DFT results

[SevenNet-l3i5 (machine-learned potential)] monoclinic AuAsO4 [C2/c]: volume per atom = 16.6 A^3/atom
[DFT (r2SCAN)] Ni2B [I4/mcm]: volume per atom = 8.5 A^3/atom [lab value: volume 8.82 Å³/atom (diffraction)]
[DFT (r2SCAN)] Nb3Si5C8 [P3m1]: volume per atom = 11.8 A^3/atom
[DFT (r2SCAN)] CoNiCuAl2 [P3m1], at 6 GPa: volume per atom = 12.5 A^3/atom
[DFT (PBEsol)] tetragonal Hf4Ni4TlInSb2 [I-4]: volume per atom = 18.4 A^3/atom
[DFT (r2SCAN)] Ge2Si2C [Imm2], -3.6% biaxial strain in the (100) plane: volume per atom = 16.2 A^3/atom
[hybrid DFT (HSE06)] cubic Ba2IrS6 [Fm-3m]: volume per atom = 22.0 A^3/atom
[DFT (PBEsol)] hexagonal RhCo7 [P-6m2], +2.4% biaxial strain in the (11-20) plane: volume per atom = 11.2 A^3/atom